RPA@r2SCAN run on SiZrCN (space group R3m) finished: formation energy per atom = -0.46 eV atom⁻¹
MACE-MPA-0 (machine-learned potential) run on YLuGe2O7 (space group C2) finished: compression modulus = 126 GPa
HSE run on AlInGa2S4Se2 (space group P1), +0.8% uniaxial strain along [010] finished: calculated E_g = 1.66 eV
MGGAC run on KMg4As3 (space group P4/mmm) finished: m_h* (harmonic average over directions) = 0.711 m_e
GGA-PBEsol run on Na2InBiCl6 (space group R3) finished: formation energy per atom = -1.32 eV atom⁻¹
r2SCAN+rVV10 run on NiSe2 (space group P-3m1), +1.2% biaxial strain in the (0001) plane finished: average DOS within approximately ±0.2 eV of the Fermi level = 0.445 states/eV per atom, ⟨v_F⟩ = 4.912 10⁵ m/s, E_strained − E_unstrained = 3.177 meV/atom, average in-plane stress (σ_xx + σ_yy)/2 (tensile > 0) = 2.279 GPa
PBEsol on HSE06 bands with spin–orbit coupling run on 3C-aluminum nitride, +4.5% uniaxial strain along [001] finished: electron mobility (directional average, 300 K) = 725.7 cm²/Vs, μ_n (∥ stress, 300 K) = 790.0 cm²/Vs, μ_n (⊥ stress, avg., 300 K) = 693.5 cm²/Vs, p-type carrier mobility at 300 K (orientational average) = 48.76 cm²/Vs, hole mobility along the stress direction at 300 K = 29.98 cm²/Vs, mean hole mobility transverse to the applied stress at 300 K = 58.14 cm²/Vs [lab value: unstrained AlN (P63mc): electron mobility = 426 cm²/(V s); unstrained AlN (wurtzite, P63mc): hole mobility = 14 cm²/(V s) (highest value)]
r2SCAN+D3(BJ) run on AuGaTe2 (space group P1), +0.5% biaxial strain in the (001) plane finished: longest center-to-vertex distance in the Au coordination polyhedron = 3.590 Å
HSE run on MgCdZn2O4 (space group R3m) finished: calculated minimum direct energy gap = 2.009 eV
PBEsol+SOC run on Nb6Ga2C (space group P4/mmm) finished: average DOS within approximately ±0.2 eV of the Fermi level = 0.645 states/eV per atom
GGA-PBEsol run on CaMg2Sb2 (space group P-3m1), at 6 GPa finished: C33 = 94.78 GPa, C44 = 40.73 GPa, Poisson's ratio (Voigt–Reuss–Hill average) = 0.284, speed of sound (longitudinal, polycrystalline) = 4.993 km/s, polycrystalline transverse sound velocity = 2.744 km/s, Debye temperature from elastic constants = 311.8 K [lab value: CaMg2Sb2 (P-3m1) at ambient pressure: longitudinal speed of sound = 4.33 km/s (polycrystal), transverse speed of sound = 2.716 km/s (polycrystal)]
SevenNet-0 (machine-learned potential) run on CsNaCdS2 (space group I-4m2) finished: wavenumber of the lowest-lying optical phonon at the Brillouin zone centre (negative if imaginary) = 29.27 cm-1
GGA-PBEsol run on ordered Mg0.4Hg0.2Zn0.4Te (space group R3m), +6.75% shear strain between [0001] and [11-20] finished: wavenumber of the lowest-lying optical phonon at the Brillouin zone centre (negative if imaginary) = 14.24 cm-1
HSE run on Li3HF2 (space group Immm) (remark: doubtful) finished: m_h* (harmonic average over directions) = 1.357 m_e
r²SCAN run on BaBe2As2 (space group I4/mmm) finished: m_h* (harmonic average over directions) = 0.186 m_e
GGA-PBEsol run on CrNiO3 (space group R-3) finished: wavenumber of the lowest-lying optical phonon at the Brillouin zone centre (negative if imaginary) = 174.4 cm-1
LDA run on Mg3Ge2CN6 (space group C2/m) (remark: doubtful: it includes the strain energy of another functional's geometry) finished: excess enthalpy over a mechanical mixture of R-3m MgCN2 and R-3m MgGeN2 = 398.4 meV/atom
SevenNet-l3i5 (machine-learned potential) run on V2Ir3Ga (space group P4/mmm) finished: compression modulus = 214 GPa
optB86b-vdW run on SrMg2Pb2 (space group I4/mmm) finished: calculated E_g = 0.00 eV
r2SCAN+D4 run on In3AlS6 (space group Cm) finished: atomic volume = 22.6 A^3/atom
r²SCAN run on Ti6SiSn2 (space group P-62m) finished: average DOS within approximately ±0.2 eV of the Fermi level = 0.506 states/eV per atom
HSE run on ordered Ta0.5Nb0.5W3 (space group P4/mmm) (remark: doubtful: it includes the strain energy of another functional's geometry) finished: formation energy per atom = -0.08 eV atom⁻¹
GGA-PBEsol run on chalcopyrite lithium gallium telluride (space group I-42d) (remark: doubtful) finished: electron band mass = 0.50 m_e
r2SCAN+D3(BJ) run on TeSbBr (space group P3m1), on the lattice of TeAsBr finished: average nearest-neighbor distance = 2.923 Å, mean Sb-site bond distance (CN = 6) = 2.942 Å